| Formula | Symmetry | Case | measured | Method | Mean atomic volume [A^3/atom] |
|---|---|---|---|---|---|
| CuHf3N4 | Pm-3m | - | - | HSE12s | 11.2 |
| CoAl3 | P63/mmc | - | - | EAM (force field) | 16.4 |
| ordered ReS1.25Se0.75 | P3m1 | - | - | rVV10 | 19.4 |
| rock-salt CdS | - | ε_biax = +2% in the (001) plane | unstrained CdS (F-43m): volume 24.81 Å³/atom (diffraction) | r2SCAN | 20.8 |
| In4As3Bi | Amm2 | - | - | PET-OMAD-S (machine-learned potential) | 30.5 |
| AlB4P3As2 | R3m | at 1.5 GPa | - | LDA | 13.6 |
| BiSe2 | Ibam | - | - | LDA | 27.2 |
| Mo2Ge | I4/mcm | - | - | r2SCAN | 15.3 |
| Cu4InMg | F-43m | - | - | PET-OMat-S (machine-learned potential) | 14.6 |
| RbLi2YCl6 | R-3 | at 4 GPa | - | MACE-MPA-0+D3(BJ) (machine-learned potential) | 24.2 |
| WCs2OCl5 | I4mm | - | - | MACE-MPA-0 (machine-learned potential) | 32.8 |
| Pt8Hf | I4/mmm | - | - | r²SCAN-L | 16.0 |
| Sn2Au3AgPd6 | Cm | - | - | MACE-MPA-0 (machine-learned potential) | 17.1 |
| InAl8 | I4/mmm | - | - | PBEsol | 17.3 |
| Cs2AgRhCl6 | Fm-3m | - | - | LDA | 23.8 |
| ilmenite-type VCoO3 | R-3 | - | - | r2SCAN | 9.8 |
| Al5InAs3Sb3 | P3m1 | - | - | HSE06 | 27.0 |
| InBaN | P4/nmm | - | - | TM | 23.3 |
| Hf2InN | P63/mmc | +2% biaxial strain in the (11-20) plane | - | HSE06 | 17.3 |
| ordered W0.25Mo0.75N | Cmm2 | - | - | PBEsol | 9.9 |
| TaAu | P4/nmm | -2.4% uniaxial strain along [100] | - | r2SCAN | 17.5 |
| CrWV2Ta2 | P4mm | - | - | HISS | 14.8 |
| AlGa2N2P | P3m1 | ε_biax = +1% in the (11-20) plane | - | PET-OMAD-S (machine-learned potential) | 13.8 |
| Ga3AlAs2Sb2 | P3m1 | - | - | PET-MAD-S 1.6 (machine-learned potential) | 25.8 |